Calculated properties

Compound, Space group, Theory, Remark, Elastic constant C33 [GPa], Elastic constant C44 [GPa], Elastic constant C66 [GPa], observed
rhombohedral perovskite PrAlO₃, -, optB88-vdW, -, 404, 121, 112, -
B2 MgAg, Pm-3m, HSE06, -, 81.6, 50.8, 50.8, "C44 49.4 GPa (beta', single crystal, 200 K)"
zircon-type HoVO₄, -, r2SCAN0, -, 355, 54.7, 20.3, "C33 310.5 GPa, C44 48.5 GPa, C66 16.1 GPa"
cubic KNbO₃, #221, LDA, -, 454, 95.7, 95.7, "C44 90 GPa (cubic, high-temperature cubic phase)"
strontianite (SrCO₃), #62, rVV10, -, 105, 36.2, 27.0, -
rock-salt TaC, #225, OFR2, -, 744, 178, 178, "C44 153 GPa (B1, single crystal, ultrasonics)"
tetragonal YCrO₄, #141, HSE06, -, 328, 52.8, 18.0, -
Be4B, P4/nmm, RPBE, -, 298, 166, 106, -
cubic Gd₃Ga₅O₁₂, #230, rev-vdW-DF2, -, 260, 82.0, 82.0, "C44 90.3 GPa (garnet, single crystal, 293 K, sample labelled [110])"
zinc-blende AlP, F-43m, r2SCANh, -, 140, 68.0, 68.0, -
NaCaB5O6(OH)6·5H2O, P-1, B3LYP, -, 59.1, 16.0, 12.3, -
cubic Eu₃Fe₅O₁₂, #230, PBE0, -, 268, 75.5, 75.5, C44 76.2 GPa (garnet)
reedmergnerite (NaSi₃BO₈), -, MS2, -, 118, 59.8, 38.5, -
GdFeO3, Pnma, LAK, -, 292, 89.8, 114, -
hexagonal Ce₇Ni₃, #186, vdW-DF-cx, it relaxed far from the starting structure, 95.7, 17.0, 15.3, -
cubic LaPdBi, #216, PBEsol, -, 142, 31.0, 31.0, -